compound	symmetry	theory	remark	result	experiment
Ba2SmSbO6	Fm-3m	HSE06 hybrid DFT	-	electronic contribution to the dielectric constant 3.83; optical refractive index 1.96; optical anisotropy Δn 0.000; sub-gap reflectivity R 0.105; electronic polarizability αe 18.0 Å³ per formula unit	-
strontium hexaferrite (Fe12SrO19)	-	r²SCAN+U and HSE06	-	electronic contribution to the dielectric constant 5.56; lattice contribution to the permittivity ε_latt 18.6; optical refractive index 2.36; optical anisotropy Δn 0.141; sub-gap reflectivity R 0.163; electronic polarizability αe 50.0 Å³ per formula unit	-
BaNb2O11As2	R-3m	r2SCAN meta-GGA	has imaginary modes	electronic contribution to the dielectric constant 3.93; optical refractive index 1.98; optical anisotropy Δn 0.124; sub-gap reflectivity R 0.108; electronic polarizability αe 29.3 Å³ per formula unit; wavenumber of the highest-lying longitudinal polar phonon 1044 cm^-1	-
GaZnBaF7	P2_1/c	HSE06 hybrid DFT	-	electronic contribution to the dielectric constant 2.29; optical refractive index 1.51; optical anisotropy Δn 0.018; sub-gap reflectivity R 0.042; electronic polarizability αe 9.39 Å³ per formula unit	-
Ba3CaRu2O9	P-3m1	HSE06 hybrid DFT	-	electronic contribution to the dielectric constant 5.45; optical refractive index 2.34; optical anisotropy Δn 0.065; sub-gap reflectivity R 0.160; electronic polarizability αe 29.9 Å³ per formula unit	-
GeS2O8	C2/c	HSE06 hybrid DFT	-	electronic contribution to the dielectric constant 2.44; optical refractive index 1.56; optical anisotropy Δn 0.146; sub-gap reflectivity R 0.048; electronic polarizability αe 10.9 Å³ per formula unit	-
Zn2Ge3O8	C2/m	HSE06 hybrid DFT	-	electronic contribution to the dielectric constant 3.56; optical refractive index 1.89; optical anisotropy Δn 0.103; sub-gap reflectivity R 0.094; electronic polarizability αe 14.8 Å³ per formula unit	-
BeLi2Cl4	Pnma	HSE06 hybrid DFT	-	electronic contribution to the dielectric constant 2.72; optical refractive index 1.65; optical anisotropy Δn 0.022; sub-gap reflectivity R 0.060; electronic polarizability αe 11.5 Å³ per formula unit	-
Zn3Ba2As2O2	I4/mmm	r2SCAN meta-GGA	-	electronic contribution to the dielectric constant 8.60; lattice contribution to the permittivity ε_latt 13.9; optical refractive index 2.93; optical anisotropy Δn 0.184; sub-gap reflectivity R 0.241; electronic polarizability αe 29.6 Å³ per formula unit	-
CsPdAlF6	Pnma	r²SCAN and HSE06	-	electronic contribution to the dielectric constant 2.30; lattice contribution to the permittivity ε_latt 4.52; optical refractive index 1.52; optical anisotropy Δn 0.058; sub-gap reflectivity R 0.042; electronic polarizability αe 10.0 Å³ per formula unit	-
Li2NiO3	C2/m	r²SCAN+U	-	electronic contribution to the dielectric constant 6.59; lattice contribution to the permittivity ε_latt 9.21; optical refractive index 2.57; optical anisotropy Δn 0.611; sub-gap reflectivity R 0.193; electronic polarizability αe 7.34 Å³ per formula unit	-
TlIO3	R3m	HSE06 hybrid DFT	-	electronic contribution to the dielectric constant 4.03; optical refractive index 2.01; optical anisotropy Δn 0.153; sub-gap reflectivity R 0.112; electronic polarizability αe 11.1 Å³ per formula unit	TlIO3 (phase not stated): refractive index = 1.81 (at 1064 nm, along c, 298 K)
CoRbCl3	P6_3/mmc	HSE06 hybrid DFT	-	electronic contribution to the dielectric constant 2.94; optical refractive index 1.72; optical anisotropy Δn 0.073; sub-gap reflectivity R 0.069; electronic polarizability αe 11.6 Å³ per formula unit	refractive index = 1.668 (at 589 nm, in the basal plane, grain immersion in white light)
CaBa2Te3	P-3m1	HSE06 hybrid DFT	-	electronic contribution to the dielectric constant 5.51; optical refractive index 2.35; optical anisotropy Δn 0.014; sub-gap reflectivity R 0.162; electronic polarizability αe 33.7 Å³ per formula unit	-
ZnCdSe2	Pmn2_1	r²SCAN and r²SCAN+rVV10	-	electronic contribution to the dielectric constant 6.39; lattice contribution to the permittivity ε_latt 3.17; optical refractive index 2.53; optical anisotropy Δn 0.026; sub-gap reflectivity R 0.187; electronic polarizability αe 15.5 Å³ per formula unit	-
Sr2SiS4	P2_1/m	HSE06 hybrid DFT	-	electronic contribution to the dielectric constant 4.27; optical refractive index 2.07; optical anisotropy Δn 0.008; sub-gap reflectivity R 0.121; electronic polarizability αe 21.5 Å³ per formula unit	-